Calculated properties

HSE gives Ag2FeGeSe4 [Pmn21, #31] (remark: not the ground state) a hole effective mass (harmonic mean over directions) of 0.337 m_e and a largest local magnetic moment (spin contribution) of 3.579 μ_B.
r2SCAN+D3(BJ) gives SOI2 [P21/m, #11] (remark: doubtful) a hole effective mass (harmonic mean over directions) of 1.346 m_e.
GFN1-xTB (tight binding) predicts that ZrTaMo2S8 [Pmm2, #25] (biaxially strained by -1% in the (010) plane) (remark: doubtful: it relaxed to a cell whose proportions differ from the given one's by over 8%) has an average DOS within approximately ±0.4 eV of the Fermi level of 0.577 states/eV per atom, a strain energy of 1.915 meV/atom and a mean in-plane normal stress in the tension-positive convention of -1.770 GPa.
r²SCAN gives Ir2Ni [P-3m1, #164] an average DOS within approximately ±0.2 eV of the Fermi level of 1.195 states/eV per atom and a mean Fermi velocity ⟨v_F⟩ of 4.204 10⁵ m/s.
GGA-PBEsol predicts that Ni2AuIn4 [R-3m, #166] has an average DOS within approximately ±0.2 eV of the Fermi level of 0.469 states/eV per atom, a Hill shear modulus of 29.12 GPa, a VRH Young's modulus of 79.29 GPa, a ν_H of 0.361, a longitudinal wave speed c_L in a polycrystal of 3.758 km s⁻¹ and a S-wave velocity of the polycrystalline material of 1.752 km s⁻¹.
r²SCAN predicts that Li2MnBr5 [Cm] has a largest local magnetic moment (spin contribution) of 3.823 μ_B.
HSE predicts that CsAgPdSe2 [Imm2, #44] (keeping the CsKPdSe2 lattice) has a theoretical band-gap energy of 0.70 eV.
r²SCAN gives NbWMn4 [P-3m1] (+3% biaxial strain in the (0001) plane) (remark: doubtful: the average over energy may be far from the value at the Fermi level itself, and can even change the other way) an average DOS within approximately ±0.4 eV of the Fermi level of 1.369 states/eV per atom.
GGA-PBEsol gives TaW2Ru [Fm-3m, #225] (keeping the TaW2Ag lattice) an average DOS within approximately ±0.2 eV of the Fermi level of 0.891 states/eV per atom.
r²SCAN gives Sn2GePb [P-6m2, #187] (biaxially strained by -1.6% in the (10-10) plane) a mean atomic volume of 32.8 Å³ per atom.
r²SCAN gives Sc2ZrNiCu2Ga3 [Cm, #8] an average DOS within approximately ±0.4 eV of the Fermi level of 0.457 states/eV per atom and an energy relative to the Amm2 ordering of -1.329 meV/atom.
HISS predicts that W2Ru3Ni [Cm, #8] has a theoretical band-gap energy of 0.00 eV.
PET-MAD-S 1.6 (machine-learned potential) predicts that LiGeBiSe3 [P3m1] (P3m1 order with 50% unlike pairs) has a relative energy vs. the P3m1 ordering with 33% heteroatomic pairs of -0.405 meV/atom.
LDA predicts that B7PAs2Sb4 [R3m, #160] has a theoretical band-gap energy of 0.57 eV.
HSE06+D3 predicts that SrBi2O4 [C2/m, #12] (biaxially strained by -2% in the (100) plane) has a lattice parameter a of 19.80 angstrom, a lattice parameter b of 4.227 angstrom, a unit-cell edge length c of 6.140 angstrom, a mass per unit volume of 7.397 g/cc, a mean nearest-neighbor separation of 2.120 angstrom and a shortest Bi–X distance (X in the first shell) of 2.005 angstrom. Experiment gives SrBi2O4 (C2/m) a = 19.301, b = 4.356, c = 6.105 Å (X-ray powder diffraction, on the paper's own axes). Experiment gives unstrained SrBi2O4 (C2/m) a density of 7.392 g/cm³ (from XRD lattice parameters).
GGA-PBEsol gives B4P3As [I-42m, #121] (under uniaxial strain of -2% in the [001] direction) (remark: without LO-TO splitting) a highest Γ-point phonon frequency of 814 cm⁻¹.
r2SCAN+rVV10 gives CoGaAl2 [Cmcm, #63] (-3% biaxial (010) strain at constant perpendicular cell length) an average DOS within approximately ±0.2 eV of the Fermi level of 0.314 states/eV per atom, a strain energy of 22.39 meV/atom and a mean in-plane normal stress in the tension-positive convention of -9.466 GPa.
GGA-PBEsol predicts that AgZnGaSe3 [Cm, #8] (remark: doubtful: the gap is so narrow that the bands may be crossed or inverted) has a theoretical band-gap energy of 0.02 eV.
HSE predicts that Mo2Al3 [I4/mmm, #139] (biaxially strained by -2.4% in the (001) plane) has a theoretical band-gap energy of 0.00 eV.
r²SCAN gives Mn2Ga5 [P4/mbm, #127] (biaxially strained by -1.5% in the (001) plane) a lattice parameter a of 8.667 angstrom, a unit-cell edge length c of 2.705 angstrom, a mass per unit volume of 7.494 g/cc, a mean nearest-neighbor separation of 2.596 angstrom, a shortest Mn–X distance (X in the first shell) of 2.581 angstrom and a maximum first-shell bond length around manganese of 2.705 angstrom. As measured, unstrained Mn2Ga5 (Mn2Hg5 type, P4/mbm) has a = 8.803, c = 2.694 Å.
GGA-PBEsol gives BiAlCl6 [R-3] an onset energy of strong light absorption (abs. coeff. 10/μm) of 3.431 eV, an optical reflectance for 589 nm light of 17.41 %, an index of refraction n for 589 nm light of 2.432, an optical constant k at λ = 589 nm of 0.000 and an index of refraction n for 193 nm light of 1.374.
rigid-ion Morse (force field) predicts that Zn2NiO3 [P-3m1, #164] has an elastic stiffness c44 of 110.6 GPa, a ν_H of 0.251, a longitudinal wave speed c_L in a polycrystal of 6.905 km s⁻¹, a S-wave velocity of the polycrystalline material of 3.982 km s⁻¹ and an elastic-constant Debye temperature T_D of 630.5 K.
HSE12s predicts that ZrIrSi [Pnma, #62] (keeping the NbIrSi lattice) has an average DOS within approximately ±0.4 eV of the Fermi level of 0.415 states/eV per atom.
HSE06+D3(BJ) predicts that ordered SnS0.5Se1.5 [P-1, #2] has a theoretical minimum direct band gap of 1.224 eV.